First-principles data

| formula | symmetry | system | measured | functional | remark | calculated energy band gap [eV] |
|---|---|---|---|---|---|---|
| ordered NaLi2P0.5Sb0.5 | #25 | - | - | HSE06 | - | 1.1 |
| AuAgSn4 | #10 | - | - | optB86b-vdW | - | 0.0 |
| TeS2 | #164 | biaxial ε∥ = -1.5%, (0001) plane | - | LDA | - | 0.3 |
| Rb3CdH5 | #140 | biaxial ε∥ = +0.8%, (001) plane | - | r2SCAN | - | 3.6 |
| ordered Mg0.25Zn0.75S | #215 | - | Mg0.25Zn0.75S (alloy, P63mc): band gap = 3.95 eV (film, 300 K, optical transmission) | DD-r²SCANH | - | 4.1 |
| Ca3Al4Sn2 | #189 | - | - | PBEsol | - | 0.0 |
| Heusler MgPd2In | - | - | - | HSE06 | - | 0.0 |
| Pt3SeS5 | #156 | - | - | HSE06+D3(BJ) | - | 0.9 |
| Hf3TiPd2 | P4mm | - | - | HSE12s | - | 0.0 |
| grossite CaAl4O7 | - | - | - | LDA | - | 4.3 |
| ordered Mn2Ga0.5Al0.5 | #65 | biaxial ε∥ = -1.2%, (001) plane | - | LDA | - | 0.0 |
| GaAl2As3 | #156 | biaxial ε∥ = +1.6%, (11-20) plane | - | LDA | - | 0.9 |
| KNaSnF6 | #149 | in the KNaTiF6 lattice | - | MS1 | - | 6.3 |
| LiCd2GaS4 | I-42m | -3% biaxial strain in the (001) plane | - | SCAN | - | 2.3 |
| Ag5Al | #123 | +0.75% uniaxial strain parallel to [100] | - | HSE06 | - | 0.0 |
| SrNiSeO6 | #149 | at p = 2 GPa | - | revTPSS | - | 1.3 |
| B32 LiAl | - | biaxial ε∥ = +1.5%, (110) plane | unstrained LiAl (NaTl type, Fd-3m): band gap = 0 eV (metallic, no gap) | HSE06 | - | 0.0 |
| Mg2NiAl3 | #194 | - | - | TASK | - | 0.0 |
| Fe8Co2GaSn | #139 | - | - | HSE06 | doubtful: it relaxed to a cell whose proportions differ from the given one's by over 8% | 0.0 |
| MoVC | #65 | - | MoVC (hexagonal): band gap = 0 eV (a metal, no gap) | HSE06 | - | 0.0 |
| LiO | C2/m | -1.2% uniaxial strain along [010] | unstrained LiO (P63/mmc): optical gap = 3.0 eV (powder, 295 K, UV/Vis diffuse reflectance) | HSE06 | - | 4.9 |
| full-Heusler TaFe2Al | Fm-3m | +2.4% biaxial strain in the (110) plane, other dimensions held | - | PBEsol+SOC | doubtful: the gap is so narrow that the bands may be crossed or inverted | 0.1 |
| HfZrPtSe6 | P3m1 | - | - | r²SCAN+rVV10 | - | 0.3 |
| CN | #58 | -1% uniaxial strain parallel to [010] | - | TASK | - | 4.3 |